[GGA-PBEsol] ordered Mg0.5Zn0.5O (No. 156), ε_biax = -1% in the (10-10) plane (remark: without LO-TO splitting): highest optical phonon frequency at Γ = 651 cm^-1
[r2SCAN+rVV10] In2S3 (No. 166), ε_biax = +0.75% in the (0001) plane (remark: without LO-TO splitting): highest optical phonon frequency at Γ = 292 cm^-1 [experimental value: unstrained In2S3 (tetragonal defect spinel, I41/amd): highest zone-centre phonon 367 cm⁻¹ (Raman scattering)]
[GGA-PBEsol] ZnC2Se2 (Pc), -2.4% biaxial strain in the (010) plane: E_strain = 7.755 meV atom⁻¹, avg. in-plane stress (+ = tension) = -3.074 GPa
[GGA-PBEsol] Sr2CdTeO6 (No. 12): calculated density = 6.165 g/cm³, average nearest-neighbor distance = 2.081 Å, unit-cell edge length a = 9.948 Å, b = 5.747 Å, lattice parameter c = 5.859 Å, β (conventional cell) = 124.7 degrees
[GGA-PBEsol] GeTiN2 (No. 166), P = 15 GPa: average Fermi velocity = 3.194 10⁵ m/s
[GGA-PBE] GeSe, 2D sheet, isotropic in-plane strain of -3%: average nearest-neighbor distance = 2.548 Å, geometric thickness (center to center of the outermost atoms) = 2.693 Å, smallest first-neighbour distance of selenium = 2.548 Å, maximum distance from Se to its first-shell neighbors = 2.647 Å
[SevenNet-l3i5+D3(BJ) (machine-learned potential)] MgCdSn2O6 (R3): lowest q = 0 optical phonon frequency ν_opt (minus sign if imaginary) = 114.3 cm^-1
[GGA-PBE] ordered Hf0.5Zr0.5GeO4 (No. 47): effective mass of electrons = 0.26 mₑ